DFT results

Within rMS-RPBEl, monoclinic MoW$_{3}$ (P2/m) is found to have an atomic volume of 15.8 Å³/atom.
Within DFT (LDA), Ca2AgCd (Fm-3m) (on the lattice of Ca2AgIn) is found to have a mean density of states in a window of roughly ±0.2 eV centred on E$_{F}$ of 0.841 states/eV per atom and a mean Fermi velocity ⟨v$_{F}$⟩ of 5.474 10⁵ m/s.
Within DFT (PBEsol), tetragonal CoRh$_{2}$Ir (I$\bar{4}$m2) (remark: without LO-TO splitting) is found to have a highest phonon wavenumber at q = 0 (without LO–TO splitting) of 244 cm^-1.
Within DFT (r2SCAN), cubic Si$_{4}$C$_{3}$Ge (P$\bar{4}$3m) (at a pressure of 1.5 GPa) is found to have a theoretical bandgap energy of 0.00 eV.
trigonal MgZn$_{5}$S$_{6}$ (P3m1) was studied in DD-PBE0+SOC, where its theoretical lowest direct band-gap energy E$_{dir}$ equals 3.737 eV.
triclinic NbTe$_{2}$Br$_{2}$ (P$\bar{1}$) was studied in HSE06+D3(BJ), where its compression modulus equals 33 GPa.
Within rev-vdW-DF2, CdZn5STe2Se3 (Cm) is found to have an atomic volume of 25.8 Å³/atom.
Within rVV10, monoclinic BiIn$_{2}$SbTe$_{6}$ (Cm) (+4.5% [100]/[010] shear strain) is found to have a strain energy of 1.433 meV atom⁻¹ and a shearing stress of 0.298 GPa.
Within DFT (PBEsol), tetragonal Mg$_{4}$ZnTe$_{5}$ (I$\bar{4}$m2) is found to have a compression modulus of 39 GPa.
cubic LiTaRuGe (F$\bar{4}$3m) was studied in PET-MAD-S 1.6+D3(BJ) (machine-learned potential), where its atomic volume equals 13.9 Å³/atom.
Within GFN1-xTB (tight binding), cubic MgTi$_{2}$O$_{4}$ (remark: without LO-TO splitting) is found to have a highest phonon wavenumber at q = 0 (without LO–TO splitting) of 551 cm^-1.
Within mTASK, Ag1 Br1 Cl3 In1 (No. 1) (remark: doubtful) is found to have a hole effective mass m$_{h}$* harmonically averaged over directions of 2.875 m0.
NdPdGa6 (P4/mmm) was studied in DFT (PBEsol), where its total magnetic moment per atom equals 0.44 μ_B/atom.
rhombohedral Na$_{5}$Al$_{2}$ (R$\bar{3}$m) was studied in DFT (r2SCAN), where its bulk resistivity at room temperature equals 50.3 μΩ-cm.
Within hybrid DFT (HSE06), tetragonal TiZnBi (I4/mmm) (+3.6% [110]/[001] shear strain) is found to have a mean density of states in a window of roughly ±0.2 eV centred on E$_{F}$ of 0.415 states/eV per atom, a strain energy of 3.702 meV atom⁻¹ and a shearing stress of 1.621 GPa.
triclinic Ba$_{2}$Sr$_{2}$Ti$_{2}$Te$_{7}$Se (P1) was studied in vdW-DF2, where its theoretical lowest direct band-gap energy E$_{dir}$ equals 1.091 eV.
Within DFT (PBEsol), rhombohedral Sc$_{2}$In$_{2}$N (R$\bar{3}$m) is found to have an atomic volume of 18.5 Å³/atom.
monoclinic Hf$_{2}$GeSiO$_{8}$ (C2/m) was studied in SevenNet-0+D3(BJ) (machine-learned potential), where its E$_{f}$ equals -2.84 eV per atom.
Experiment gives GeP (C2/m) a volume of 20.75 Å³/atom (90 K, diffraction). tetragonal germanium monophosphide was studied in DFT (LDA), where its atomic volume equals 17.2 Å³/atom.
Within SevenNet-l3i5 (machine-learned potential), orthorhombic TaW$_{5}$ (Cmmm) (-3.6% uniaxial deformation along [001]) is found to have a lowest zone-centre optic mode frequency (negative when imaginary) of 112.6 cm^-1.
Within DFT (PBEsol), SrCd2Si2 (I4/mmm) is found to have a ρ$_{ph}$(300 K) in the ab plane of 29.98 μΩ-cm, a phonon-limited electrical resistivity ρ$_{c}$ at 300 K of 36.12 μΩ-cm, an e-ph coupling constant of 0.378 and an electron mean free path (EMFP) at 300 K of 8.579 nm.
orthorhombic MoTaNbAl$_{9}$ (Fmm2) was studied in MACE-MPA-0 (machine-learned potential) (remark: without LO-TO splitting), where its highest phonon wavenumber at q = 0 (without LO–TO splitting) equals 370 cm^-1.
monoclinic K$_{4}$HClBr$_{2}$ (P2/m) (under biaxial strain of +2.25% in the (001) plane) was studied in PET-MAD-S 1.6 (machine-learned potential), where its atomic volume equals 32.6 Å³/atom.
Within RS-DDH, rhombohedral Mg$_{3}$ZnSe$_{4}$ (R$\bar{3}$m) (at a pressure of 5 GPa) is found to have a theoretical lowest direct band-gap energy E$_{dir}$ of 2.365 eV.